First-principles data

crystal & symmetry & case & experiment & functional & remark & highest optical phonon frequency at Γ [cm-1] \\
\hline
SrLaNaSSe2 & Cmcm & on the lattice of SrLaAgSSe2 & - & r²SCAN & without LO-TO splitting & 312 \\
ScNi$_4$Ag & F$\bar{4}$3m, #216 & - & - & r²SCAN & without LO-TO splitting & 353 \\
3R graphite (C) & - & 4.5 GPa & C (diamond, Fd-3m) at ambient pressure: highest zone-centre phonon 1332 cm⁻¹ (single crystal, T2g, Raman) & rev-vdW-DF2 & doubtful: the k-mesh, or the interpolation on it, may be too coarse; without LO-TO splitting & 1572 \\
TiCo4Cu3 & I4/mmm & - & - & PET-OMat-S (machine-learned potential) & without LO-TO splitting & 291 \\
KLuTe$_2$ & R$\bar{3}$m, #166 & - & - & PET-OMAD-S+D3(BJ) (machine-learned potential) & without LO-TO splitting & 180 \\
C$_5$N$_4$ & R3c, #161 & - & - & MACE-MPA-0+D3(BJ) (machine-learned potential) & without LO-TO splitting & 2288 \\
ZnNi$_2$Sb & Fm$\bar{3}$m, #225 & at the lattice parameters of MgNi$_2$Sb & - & SevenNet-0 (machine-learned potential) & without LO-TO splitting & 131 \\
InSbS$_3$ & C2/m, #12 & - & - & r2SCAN+D3(BJ) & without LO-TO splitting & 322 \\
Sr$_2$AgMg & P4/mmm, #123 & - & - & MACE-MPA-0 (machine-learned potential) & without LO-TO splitting & 145 \\
Zr$_2$Te & P6$_3$/mmc, #194 & at the lattice parameters of Zr$_2$Se & - & optPBE-vdW & without LO-TO splitting & 281 \\
Ta$_2$Si & I4/mcm, #140 & - & - & PBEsol & without LO-TO splitting & 438 \\
Mg6ZnO7 & I4/mmm & - & - & PET-OMAD-S (machine-learned potential) & without LO-TO splitting & 646 \\
Mg$_2$ZnO$_3$ & Cc, #9 & (001) plane strained biaxially by +2.4%, remaining dimensions unchanged & - & PBEsol & without LO-TO splitting & 510 \\
Sc3Zn2Ga & P-3m1 & - & - & PBEsol & without LO-TO splitting & 239 \\
NaCu$_3$S$_2$ & P$\bar{3}$m1, #164 & - & - & PET-OMAD-S (machine-learned potential) & without LO-TO splitting & 435 \\
Mg2NbPd3 & P4/mmm & +2% biaxial strain in the (100) plane, other dimensions held & - & MACE-MPA-0 (machine-learned potential) & without LO-TO splitting & 243 \\
ZrTe2 & R-3m & +0.5% biaxial strain in the (0001) plane & - & rVV10 & without LO-TO splitting & 198 \\
FeS & P4/nmm, #129 & ε = +2% along [100], all other strain components zero & - & HSE06+D3(BJ) & without LO-TO splitting & 454 \\
In3P2As & Imm2 & - & - & r²SCAN & without LO-TO splitting & 326 \\
LiVI3 & P63/mmc & - & - & r²SCAN & not the ground state; without LO-TO splitting & 234 \\
HgIn$_4$As$_4$S & R3m, #160 & - & - & MACE-MPA-0 (machine-learned potential) & without LO-TO splitting & 269 \\
thortveitite-type In$_2$Si$_2$O$_7$ & - & - & highest zone-centre phonon 1175 cm⁻¹ (infrared spectroscopy) & vdW-DF-cx & without LO-TO splitting & 1083 \\
MnCo$_5$Ni$_2$ & I4/mmm, #139 & - & - & r²SCAN & without LO-TO splitting & 326 \\
SnSe2 & R-3m & at 4.5 GPa & - & vdW-DF3-opt1 & without LO-TO splitting & 244 \\